DFT results

In experiments on YTaO4 (C2/c), the formation enthalpy is -2067 kJ/mol (powder, 298 K, oxide melt solution calorimetry). M-yttrium tantalate in C2/c, no. 15 was studied in SevenNet-l3i5+D3(BJ) (machine-learned potential), where its formation energy equals -3.31 eV/atom.
La2MnAlO6 in P4/mmm, no. 123 was studied in PBE (remark: doubtful: it includes the strain energy of another functional's geometry), where its formation energy equals -2.86 eV/atom.
Within PBE, TaVO5 in Pm is found to have a formation energy of -2.49 eV/atom.
Within SevenNet-l3i5 (machine-learned potential), Pt2AuSn in Fm-3m, no. 225 is found to have a formation energy of -0.25 eV/atom.
Within PBEsol, ordered In0.4Al0.6As0.4Sb0.6 in Cm, no. 8 is found to have a formation energy of -0.17 eV/atom.
Within SCAN, ordered Ge0.7Si0.3 in R3m, no. 160 (remark: doubtful: it includes the strain energy of another functional's geometry) is found to have a formation energy of 0.02 eV/atom.
Within LAK, Hf5C2N3 in I4/mmm, no. 139 (remark: doubtful: it includes the strain energy of another functional's geometry) is found to have a formation energy of -1.55 eV/atom.
In2Ag3Bi2 in C2/m, no. 12 was studied in LDA, where its formation energy equals 0.11 eV/atom.
Within PBE+D3(BJ), NaAlSi in P4/nmm is found to have a formation energy of -0.09 eV/atom.
Sn3Sb2Te6 in C2/m was studied in PBEsol, where its formation energy equals -0.16 eV/atom.
Within PBE, Lu5Cr2In2Al2 in Pbam is found to have a formation energy of -0.14 eV/atom.
In the lab, CsPbI3 (Pnma) shows a formation enthalpy of -538.9 kJ/mol (solution calorimetry in DMSO). α-CsPbI3 in Pm-3m was studied in revPBE, where its formation energy equals -1.08 eV/atom.
ordered Ga0.5Al1.5O3 in R3, no. 146 was studied in SevenNet-0 (machine-learned potential), where its formation energy equals -2.75 eV/atom.
Within PBEsol, LiCuCo2O4 in C2/m, no. 12 is found to have a formation energy of -1.16 eV/atom.
lead(IV) sulfide in I4/mcm, no. 140 was studied in SCAN, where its formation energy equals -0.39 eV/atom.
ordered Cd0.75Zn0.25Se in R-3m, no. 166 was studied in AM05 (remark: doubtful: it includes the strain energy of another functional's geometry), where its formation energy equals -0.42 eV/atom.
In2B4N3P3 in Amm2, no. 38 was studied in PBE+D3(BJ), where its formation energy equals 0.15 eV/atom.
Within PET-OMAD-S (machine-learned potential), Cd6Sn2Se7Te in Pm is found to have a formation energy of -0.44 eV/atom.
Within r2SCAN, Sc3Al2InN6 in P-1, no. 2 (P-1 order with 43% unlike pairs) is found to have a formation energy of -1.47 eV/atom.
NbAg in Pmma, no. 51 was studied in r2SCAN, where its formation energy equals 0.29 eV/atom.
Within PBE, Cd5MgS6 in Cm, no. 8 is found to have a formation energy of -0.76 eV/atom.
ScBa2Cu3O7 in Pmmm, no. 47 was studied in PBEsol, where its formation energy equals -1.81 eV/atom.
SmYFe6 in R3m, no. 160 was studied in PBE, where its formation energy equals -0.03 eV/atom.
ordered Hg0.5Cd0.5S in P63mc, no. 186 was studied in WC, where its formation energy equals -0.42 eV/atom.
ordered Hf1.5Zr1.5N2 in Cm, no. 8 was studied in PBEsol, where its formation energy equals -1.62 eV/atom.
Within PET-MAD-S 1.6 (machine-learned potential), Cd2ZnN2 in I4/mmm is found to have a formation energy of 0.29 eV/atom.
WMo3Te8 in Pm was studied in PBE+D3(BJ), where its formation energy equals -0.21 eV/atom.
Zr2CN in R-3m, no. 166 was studied in PBE, where its formation energy equals -1.39 eV/atom.
strontium magnesium tungstate in P4/mbm, no. 127 was studied in revPBE (remark: doubtful: it includes the strain energy of another functional's geometry), where its formation energy equals -2.60 eV/atom.
Within SevenNet-l3i5 (machine-learned potential), Al2YLuO6 in P3m1, no. 156 is found to have a formation energy of -3.05 eV/atom.
Within PET-OMat-S (machine-learned potential), Cd2Be3S4Te in R3m, no. 160 is found to have a formation energy of -0.59 eV/atom.
Within PBEsol, an ultrathin sheet of TiMoSe4 is found to have a formation energy of -0.78 eV/atom.